crystal & symmetry & case & theory & result & measured \\
\hline
EuB3O6 & R3 & - & r2SCAN meta-GGA & bulk modulus K 162 GPa & - \\
NdOs4B4 & P42/n & - & GGA-PBE & density 13.54 g/cc; decomposition energy ΔE_d (compound minus competing phases) -35 meV per atom; Fermi-level density of states 0.77 per eV per atom & - \\
Na2MnIrO6 & R3 & transition: Néel & r2SCAN linear response & paramagnetic Curie temperature θ_p from linear-response theory -617 K; spin-wave bandwidth (linear response) 104 meV & - \\
InAlP2 & Pmc21 & - & r2SCANh & E_form -0.57 eV atom⁻¹ & - \\
Ba3MgN & P63/mmc & - & r2SCAN meta-GGA & mean atomic volume 39.2 Å3/atom & - \\
VO & P-6m2 & - & r2SCAN+U & total magnetic moment per atom 0.00 μB per atom & - \\
CaVOS2 & P-1 & - & r2SCAN meta-GGA & E_form -2.02 eV atom⁻¹ & - \\
CoFeS2 & Pccm & - & r2SCAN+rVV10 & density 4.22 g/cc; decomposition energy ΔE_d (compound minus competing phases) 89 meV per atom; cohesive energy E_c 4.45 eV atom⁻¹; Fermi-level density of states 0.23 per eV per atom & - \\
LaCoO3 & C2/c & - & r2SCAN+U & mean atomic volume 11.9 Å3/atom & volume 11.11 Å³/atom (diffraction) \\
Lu4Zr2O7N2 & C2/m & - & HSE06 hybrid DFT & calculated minimum vertical gap between the valence and conduction bands 4.43 eV; density 8.91 g/cc & - \\
KOH·2H2O & Pmm2 & - & r2SCAN+rVV10 & E_form -1.22 eV atom⁻¹ & KOH(H2O)2 (phase not stated): formation enthalpy -251.2 kcal/mol (298.15 K) \\
SrIr2Sb2 & I4/mmm & - & r2SCAN meta-GGA & E_form -0.50 eV atom⁻¹ & - \\
Ni4CrCl10 & Pnnm & - & r2SCAN+U+rVV10 & maximum local moment m_max 3.39 μB; saturation magnetic polarisation J_s 0.00 T; lowest energy among non-FM spin configurations, referenced to FM -54 meV per magnetic atom & - \\
CaB2O4 & C2/c & - & PBEsol, quasi-harmonic to first order & α_L (directional mean, 300 K, PBEsol) 11.4 ppm/°C; linear thermal expansivity α averaged from 300 K to 1000 K using the PBEsol functional 12.9 ppm/°C; mode-averaged Grüneisen parameter at 300 K calculated with the PBEsol functional 0.98 & - \\
RuPdPt7Pb & I4/mmm & - & r2SCAN meta-GGA & total magnetic moment per atom 0.00 μB per atom & - \\
BeB2CN4 & I-4 & - & r2SCAN meta-GGA & density 3.43 g/cc; decomposition energy ΔE_d (compound minus competing phases) 140 meV per atom; cohesive energy E_c 6.22 eV atom⁻¹ & - \\
InSnTe & R-3m & - & r2SCAN+rVV10 & density 5.56 g/cc; decomposition energy ΔE_d (compound minus competing phases) 16 meV per atom; cohesive energy E_c 3.12 eV atom⁻¹ & - \\
Hf3BiN & Cmcm & no spin & r2SCAN meta-GGA & mean atomic volume 18.7 Å3/atom & - \\
CaIBr & F-43m & - & r2SCAN+rVV10 & density 3.60 g/cc; decomposition energy ΔE_d (compound minus competing phases) 8 meV per atom; cohesive energy E_c 3.78 eV atom⁻¹ & - \\
Ba2ZrS4 & I4/mmm & - & r2SCANh & total magnetic moment per atom 0.00 μB per atom & - \\
YZrPt2 & Pmn21 & - & r2SCAN meta-GGA & E_form -1.26 eV atom⁻¹ & - \\
NaEuO(SO4) & Cmme & - & r2SCAN meta-GGA & density 4.45 g/cc; decomposition energy ΔE_d (compound minus competing phases) 109 meV per atom; cohesive energy E_c 4.75 eV atom⁻¹; Fermi-level density of states 0.12 per eV per atom & - \\
Cs2Te3 & Cmc21 & - & HSE06 hybrid DFT & calculated minimum vertical gap between the valence and conduction bands 1.27 eV & - \\
SnO & P31c & - & GGA-PBE & total magnetic moment per atom 0.00 μB per atom & - \\
LiH2PO2 & C2/m & - & r2SCAN+rVV10 & vacuum level difference across the freestanding monolayer 0.00 eV & - \\
AgAlCl5 & C2/m & - & r2SCAN+rVV10 & mean atomic volume 29.2 Å3/atom & - \\
YbMgNiH4 & P213 & - & r2SCAN meta-GGA & total magnetic moment per atom 0.00 μB per atom & - \\
Ba3MnRu2O9 & P-3m1 & - & r2SCAN+U & mean atomic volume 13.3 Å3/atom & - \\
NiCo2S2 & C2 & - & r2SCAN meta-GGA & density 6.04 g/cc; cohesive energy E_c 4.26 eV atom⁻¹; Fermi-level density of states 0.554 per eV per atom & - \\
Gd4Te7 & P-4m2 & - & r2SCAN+rVV10 & E_form -1.49 eV atom⁻¹ & - \\
Li(NH3)Cl & Pmn21 & - & r2SCAN+rVV10 & calculated energy gap 5.54 eV & - \\
Ca2MgP2 & Pnma & - & G0W0 with the Wannier-Mott model (from r2SCAN) & lowest direct excitonic transition energy from G₀W₀ and the Bethe–Salpeter equation 2.55 eV & - \\